First-principles data

Compound  Space group  Case  Theory  Remark  Result  lab value
Ga4Te3Se  P3m1  -  r²SCAN+D3(BJ)  -  average volume per atom 29 A^3/atom  -
NiAl3  C2/m  -  vdW-DF-cx  -  average volume per atom 14 A^3/atom  -
SnSiO4  P2  -  DFT (PBE)  -  mean separation ⟨d⟩ between silicon and its 4 closest neighbors 1.640 angstrom  -
ZrVSi2  Pmn2_1  (100) surface plane, 7.3 Å slab  WC  doubtful: it includes the strain energy of another functional's geometry  surface energy σ 2.0 J/m²  -
zinc-blende HgSe  F-43m  neutral Hg-on-Se antisite, 32-atom cell, Hg-rich  DFT (PBEsol)  -  formation energy E_f 1.5 eV  -
HfCo2  Fd-3m  neutral H interstitial, 24-atom cell, Hf-rich  DFT (r2SCAN)  doubtful: it includes the strain energy of another functional's geometry  formation energy E_f 0.5 eV  -
Ni4GeSi3  R3  -  r²SCAN+rVV10  -  density of states within about 0.4 eV of the Fermi energy 0.381 states/eV per atom  -
WMoS2Se2  P3m1  Ta substituting for W, 1 in 4  rev-vdW-DF2  -  calculated widest gap in the density of states around EF 0.508 eV; calculated electronic gap between occupied and empty levels 0.000 eV  WMoS2Se2 (alloy, P63/mmc): optical gap = 1.74 eV (nanostructure, UV-Vis absorbance)
LiBiHf2O6  R3  -  SevenNet-l3i5 (machine-learned potential)  -  bulk elastic modulus 103 GPa  -
Ti4HfRuC2N4  C2  -  r²SCAN+SOC  doubtful: it includes the strain energy of another functional's geometry  E_f -1.3 eV per atom  -
Si2GeN4  Imma  neutral vacancy on the N sublattice (next to 2 Ge and 2 Si), 28-atom host supercell, chemical potentials taken from the elemental phases  r²SCAN+D3(BJ)-ATM  -  formation energy E_f 4.6 eV  -
LiFeP  P4/nmm  substitutional Sb on the P site, dopant: Sb, 25%  DFT (PBE)  -  density of states within about 0.4 eV of the Fermi energy 0.551 states/eV per atom  -
InGaScAlO6  Cm  -  SevenNet-0 (machine-learned potential)  -  bulk elastic modulus 139 GPa  -
CaZrO3  P3m1  -  DFT (PBE)  doubtful  hole effective mass mh* harmonically averaged over directions 2.071 m_0  -
AgAuHgSiTe4  I-4  -  DFT (LDA)  -  ρ_calc 7.376 g/cm^3; mean nearest-neighbor separation 2.607 angstrom; a 6.218 angstrom; c lattice constant 12.16 angstrom; mean separation ⟨d⟩ between silver and its 4 closest neighbors 2.679 angstrom; mean separation ⟨d⟩ between gold and its 4 closest neighbors 2.668 angstrom  -
Ta2O5  Pmmn  (010) surface plane, 19.5 Å slab  DFT (PBEsol)  -  IP 5.6 eV  -
LaCo2Ge  R-3m  (11-20) surface plane, 6.1 Å slab  vdW-DF  -  density of states within about 0.2 eV of the Fermi energy 0.770 states/eV per atom  -
Bi3SbSeTe5  -  neutral Te vacancy (site 5 of 5) in a sheet, 20-atom cell  PBEsol+D3(BJ)  doubtful  IP 4.9 eV  -
Mo2Ga5  P4/mbm  (100) surface plane, 9.1 Å slab  DFT (PBE)  -  surface energy σ 1.4 J/m²  -
fcc La  Fm-3m  (111) surface plane, 11.8 Å slab  DFT (PBEsol)  -  density of states within about 0.2 eV of the Fermi energy 1.721 states/eV per atom  -
Ga  Cmce  Mg substituting for Ga, 1 in 32  DFT (PBE)  -  density of states within about 0.4 eV of the Fermi energy 0.256 states/eV per atom  -
SiGe  P63mc  In substituting for Si (site 2 of 2), 1 in 16  MACE-MPA-0 (machine-learned potential)  -  substitutional energy 0.8 eV  -
AuInO2  R-3m  N substituting for O, 25% N  DFT (r2SCAN)  -  a 3.315 angstrom; c lattice constant 18.68 angstrom; ⟨dNN⟩ (dopant site, 4-fold coordination) 2.141 angstrom; change in cell volume per atom -0.028 %  -
TiSe2  -  nanosheet  DFT (PBE)  -  density of states within about 0.4 eV of the Fermi energy 0.275 states/eV per atom  -
MgCd2PAs  P3m1  (11-20) surface, 8.4 Å film  revPBE  -  IP 4.3 eV  -
In4SbAs3  P-43m  -  revPBE  -  energy relative to the composition-weighted average of InSb and InAs in their F-43m forms 17.07 meV/atom  -
In3Sn  Cmmm  -  DFT (r2SCAN)  -  density of states within about 0.4 eV of the Fermi energy 0.432 states/eV per atom  -
NbW3Se8  P-6m2  -  GFN1-xTB (tight binding)  -  density of states within about 0.4 eV of the Fermi energy 0.330 states/eV per atom  -
B1 LiCl  -  -  SevenNet-0 (machine-learned potential)  -  average volume per atom 17 A^3/atom  volume = 17.00 Å³/atom (diffraction)
Bi2VAsO8  C2  substitutional Si on the Bi site (site 2 of 2), on 1 of 4 sublattice sites  PBE0  doubtful  M_tot per cell 0.000 μ_B; maximum site-projected spin moment 0.000 μ_B  -
NbS  P-6m2  (11-20) surface, 4.9 Å film  DFT (PBEsol)  -  calculated E_gap 0.0 eV  -
galena (PbS)  Fm-3m  (001) surface plane, 17.7 Å slab  DFT (PBEsol)  -  electron affinity (EA) 3.5 eV  PbS (Fm-3m): electron affinity = 4.6 eV (300 K)